* double perovskite Ba2CaTeO6, pH: 7: a Pourbaix diagram (r²SCAN, with tabulated energies of ions and oxides) ΔG_pbx (pH 7, 1.23 V) 0.15 eV/atom, atomic fraction lost to dissolution or gas evolution at pH 7 and 1.23 V (excluding O and H) 100 %, volume ratio of oxygen-containing solid products to the parent phase at pH 7 and 1.23 V 0.0
* PdGa3(NO2)4(NO3)16 (C2), pH: 7: a Pourbaix diagram (r²SCAN+rVV10, with tabulated energies of ions and oxides) ΔG_pbx (pH 7, 1.23 V) 0.32 eV/atom, atomic fraction lost to dissolution or gas evolution at pH 7 and 1.23 V (excluding O and H) 83 %, volume ratio of oxygen-containing solid products to the parent phase at pH 7 and 1.23 V 0.1
* intermetallic HfPtAl (P-62c), pH: 7: a Pourbaix diagram (r²SCAN, with tabulated energies of ions and oxides) ΔG_pbx (pH 7, 1.23 V) 5.70 eV/atom, atomic fraction lost to dissolution or gas evolution at pH 7 and 1.23 V (excluding O and H) 0.00 %, volume ratio of oxygen-containing solid products to the parent phase at pH 7 and 1.23 V 2.2
* zirconium oxide (ZrO2) (P42/nmc), pH: 7: a Pourbaix diagram (r²SCAN, with tabulated energies of ions and oxides) ΔG_pbx (pH 7, 1.23 V) 0.00 eV/atom, atomic fraction lost to dissolution or gas evolution at pH 7 and 1.23 V (excluding O and H) 0.00 %, volume ratio of oxygen-containing solid products to the parent phase at pH 7 and 1.23 V 0.0
* Sn3GeO5 (P21), pH: 7: a Pourbaix diagram (r²SCAN, with tabulated energies of ions and oxides) ΔG_pbx (pH 7, 1.23 V) 0.97 eV/atom, atomic fraction lost to dissolution or gas evolution at pH 7 and 1.23 V (excluding O and H) 25 %, volume ratio of oxygen-containing solid products to the parent phase at pH 7 and 1.23 V 0.7
* Ca2BiO2(AsO4) (Cmc21), pH: 7: a Pourbaix diagram (r²SCAN, with tabulated energies of ions and oxides) ΔG_pbx (pH 7, 1.23 V) 0.13 eV/atom, atomic fraction lost to dissolution or gas evolution at pH 7 and 1.23 V (excluding O and H) 50 %, volume ratio of oxygen-containing solid products to the parent phase at pH 7 and 1.23 V 0.5
* intermetallic TiNb2 (C2/m), pH: 7: a Pourbaix diagram (r²SCAN, with tabulated energies of ions and oxides) ΔG_pbx (pH 7, 1.23 V) 9.23 eV/atom, atomic fraction lost to dissolution or gas evolution at pH 7 and 1.23 V (excluding O and H) 0.00 %, volume ratio of oxygen-containing solid products to the parent phase at pH 7 and 1.23 V 2.2
* NaLuTe2 (R-3m), pH: 7: a Pourbaix diagram (r²SCAN, with tabulated energies of ions and oxides) ΔG_pbx (pH 7, 1.23 V) 3.75 eV/atom, atomic fraction lost to dissolution or gas evolution at pH 7 and 1.23 V (excluding O and H) 100 %, volume ratio of oxygen-containing solid products to the parent phase at pH 7 and 1.23 V 0.0
* BiBO3 (P21/c), pH: 7: a Pourbaix diagram (r²SCAN+D3, with tabulated energies of ions and oxides) ΔG_pbx (pH 7, 1.23 V) 0.05 eV/atom, atomic fraction lost to dissolution or gas evolution at pH 7 and 1.23 V (excluding O and H) 50 %, volume ratio of oxygen-containing solid products to the parent phase at pH 7 and 1.23 V 0.7
* barium cerium oxide (BaCe2O4) (Pnma), pH: 7: a Pourbaix diagram (r²SCAN, with tabulated energies of ions and oxides) ΔG_pbx (pH 7, 1.23 V) 0.82 eV/atom, atomic fraction lost to dissolution or gas evolution at pH 7 and 1.23 V (excluding O and H) 33 %, volume ratio of oxygen-containing solid products to the parent phase at pH 7 and 1.23 V 0.7
* L12 TiAl3, pH: 7: a Pourbaix diagram (r²SCAN, with tabulated energies of ions and oxides) ΔG_pbx (pH 7, 1.23 V) 8.08 eV/atom, atomic fraction lost to dissolution or gas evolution at pH 7 and 1.23 V (excluding O and H) 0.00 %, volume ratio of oxygen-containing solid products to the parent phase at pH 7 and 1.23 V 2.8
* lanthanum platinum silicide (LaPt5Si3) (Cmcm), pH: 7: a Pourbaix diagram (r²SCAN, with tabulated energies of ions and oxides) ΔG_pbx (pH 7, 1.23 V) 3.64 eV/atom, atomic fraction lost to dissolution or gas evolution at pH 7 and 1.23 V (excluding O and H) 44 %, volume ratio of oxygen-containing solid products to the parent phase at pH 7 and 1.23 V 1.0
* hafnium molybdenum carbide (HfMoC2) (R3m), pH: 7: a Pourbaix diagram (r²SCAN, with tabulated energies of ions and oxides) ΔG_pbx (pH 7, 1.23 V) 6.35 eV/atom, atomic fraction lost to dissolution or gas evolution at pH 7 and 1.23 V (excluding O and H) 75 %, volume ratio of oxygen-containing solid products to the parent phase at pH 7 and 1.23 V 0.8
* yttrium scandium oxide (YScO3) (Ibca), pH: 7: a Pourbaix diagram (r²SCAN, with tabulated energies of ions and oxides) ΔG_pbx (pH 7, 1.23 V) 0.13 eV/atom, atomic fraction lost to dissolution or gas evolution at pH 7 and 1.23 V (excluding O and H) 50 %, volume ratio of oxygen-containing solid products to the parent phase at pH 7 and 1.23 V 0.4
* gallium aluminum oxide (GaAl3O6) (R-3), pH: 7: a Pourbaix diagram (r²SCAN, with tabulated energies of ions and oxides) ΔG_pbx (pH 7, 1.23 V) 0.03 eV/atom, atomic fraction lost to dissolution or gas evolution at pH 7 and 1.23 V (excluding O and H) 0.00 %, volume ratio of oxygen-containing solid products to the parent phase at pH 7 and 1.23 V 1.9
* intermetallic Sc6Au5Zn (Cmmm), pH: 7: a Pourbaix diagram (r²SCAN, with tabulated energies of ions and oxides) ΔG_pbx (pH 7, 1.23 V) 4.22 eV/atom, atomic fraction lost to dissolution or gas evolution at pH 7 and 1.23 V (excluding O and H) 8 %, volume ratio of oxygen-containing solid products to the parent phase at pH 7 and 1.23 V 0.8
* Sn3GeO8 (Immm), pH: 7: a Pourbaix diagram (r²SCAN, with tabulated energies of ions and oxides) ΔG_pbx (pH 7, 1.23 V) 0.04 eV/atom, atomic fraction lost to dissolution or gas evolution at pH 7 and 1.23 V (excluding O and H) 25 %, volume ratio of oxygen-containing solid products to the parent phase at pH 7 and 1.23 V 0.8
* barium copper scandium oxide (Ba2CuScO4) (P4/mmm), pH: 7: a Pourbaix diagram (r²SCAN, with tabulated energies of ions and oxides) ΔG_pbx (pH 7, 1.23 V) 0.55 eV/atom, atomic fraction lost to dissolution or gas evolution at pH 7 and 1.23 V (excluding O and H) 50 %, volume ratio of oxygen-containing solid products to the parent phase at pH 7 and 1.23 V 0.4
* zinc molybdenum nitride (ZnMoN2) (P63mc), pH: 7: a Pourbaix diagram (r²SCAN, with tabulated energies of ions and oxides) ΔG_pbx (pH 7, 1.23 V) 2.82 eV/atom, atomic fraction lost to dissolution or gas evolution at pH 7 and 1.23 V (excluding O and H) 100 %, volume ratio of oxygen-containing solid products to the parent phase at pH 7 and 1.23 V 0.0
* CdZnSi2P4 (I-4), pH: 7: a Pourbaix diagram (r²SCAN, with tabulated energies of ions and oxides) ΔG_pbx (pH 7, 1.23 V) 7.08 eV/atom, atomic fraction lost to dissolution or gas evolution at pH 7 and 1.23 V (excluding O and H) 100 %, volume ratio of oxygen-containing solid products to the parent phase at pH 7 and 1.23 V 0.0
* Sn7Ge16WO48 (C2), pH: 7: a Pourbaix diagram (r²SCAN, with tabulated energies of ions and oxides) ΔG_pbx (pH 7, 1.23 V) 0.14 eV/atom, atomic fraction lost to dissolution or gas evolution at pH 7 and 1.23 V (excluding O and H) 71 %, volume ratio of oxygen-containing solid products to the parent phase at pH 7 and 1.23 V 0.3
* Ba2SrTeO6 (R-3), pH: 7: a Pourbaix diagram (r²SCAN, with tabulated energies of ions and oxides) ΔG_pbx (pH 7, 1.23 V) 0.23 eV/atom, atomic fraction lost to dissolution or gas evolution at pH 7 and 1.23 V (excluding O and H) 100 %, volume ratio of oxygen-containing solid products to the parent phase at pH 7 and 1.23 V 0.0
* Li4Mn3Ti2O10 (P-1), pH: 7: a Pourbaix diagram (r²SCAN+U, with tabulated energies of ions and oxides) ΔG_pbx (pH 7, 1.23 V) 0.25 eV/atom, atomic fraction lost to dissolution or gas evolution at pH 7 and 1.23 V (excluding O and H) 44 %, volume ratio of oxygen-containing solid products to the parent phase at pH 7 and 1.23 V 0.8
* In2SbSe (P4/mmm), pH: 7: a Pourbaix diagram (r²SCAN+rVV10, with tabulated energies of ions and oxides) ΔG_pbx (pH 7, 1.23 V) 3.94 eV/atom, atomic fraction lost to dissolution or gas evolution at pH 7 and 1.23 V (excluding O and H) 25 %, volume ratio of oxygen-containing solid products to the parent phase at pH 7 and 1.23 V 1.3
* intermetallic TaZn3 (Pm-3m), pH: 7: a Pourbaix diagram (r²SCAN, with tabulated energies of ions and oxides) ΔG_pbx (pH 7, 1.23 V) 5.01 eV/atom, atomic fraction lost to dissolution or gas evolution at pH 7 and 1.23 V (excluding O and H) 62 %, volume ratio of oxygen-containing solid products to the parent phase at pH 7 and 1.23 V 0.9
* cesium calcium fluoride (Cs4Ca3F10) (I4/mmm), pH: 7: a Pourbaix diagram (r²SCAN, with tabulated energies of ions and oxides) ΔG_pbx (pH 7, 1.23 V) 0.32 eV/atom, atomic fraction lost to dissolution or gas evolution at pH 7 and 1.23 V (excluding O and H) 100 %, volume ratio of oxygen-containing solid products to the parent phase at pH 7 and 1.23 V 0.0
* Sm3Co2Ge3 (Cmcm), pH: 7: a Pourbaix diagram (r²SCAN, with tabulated energies of ions and oxides) ΔG_pbx (pH 7, 1.23 V) 5.70 eV/atom, atomic fraction lost to dissolution or gas evolution at pH 7 and 1.23 V (excluding O and H) 75 %, volume ratio of oxygen-containing solid products to the parent phase at pH 7 and 1.23 V 0.4
* X2-Y2SiO5 (C2/c), pH: 7: a Pourbaix diagram (r²SCAN, with tabulated energies of ions and oxides) ΔG_pbx (pH 7, 1.23 V) 0.03 eV/atom, atomic fraction lost to dissolution or gas evolution at pH 7 and 1.23 V (excluding O and H) 100 %, volume ratio of oxygen-containing solid products to the parent phase at pH 7 and 1.23 V 0.0
* Ga2TeSe2 (I41md), pH: 7: a Pourbaix diagram (r²SCAN, with tabulated energies of ions and oxides) ΔG_pbx (pH 7, 1.23 V) 3.56 eV/atom, atomic fraction lost to dissolution or gas evolution at pH 7 and 1.23 V (excluding O and H) 40 %, volume ratio of oxygen-containing solid products to the parent phase at pH 7 and 1.23 V 0.6
* intermetallic Mg2Cd3In6 (P-1), pH: 7: a Pourbaix diagram (r²SCAN, with tabulated energies of ions and oxides) ΔG_pbx (pH 7, 1.23 V) 4.36 eV/atom, atomic fraction lost to dissolution or gas evolution at pH 7 and 1.23 V (excluding O and H) 46 %, volume ratio of oxygen-containing solid products to the parent phase at pH 7 and 1.23 V 1.5
* Sc8N5 (R-3m), pH: 7: a Pourbaix diagram (r²SCAN, with tabulated energies of ions and oxides) ΔG_pbx (pH 7, 1.23 V) 4.57 eV/atom, atomic fraction lost to dissolution or gas evolution at pH 7 and 1.23 V (excluding O and H) 38 %, volume ratio of oxygen-containing solid products to the parent phase at pH 7 and 1.23 V 1.3
* orthorhombic Lu2W3O12, pH: 7: a Pourbaix diagram (r²SCAN, with tabulated energies of ions and oxides) ΔG_pbx (pH 7, 1.23 V) 0.04 eV/atom, atomic fraction lost to dissolution or gas evolution at pH 7 and 1.23 V (excluding O and H) 100 %, volume ratio of oxygen-containing solid products to the parent phase at pH 7 and 1.23 V 0.0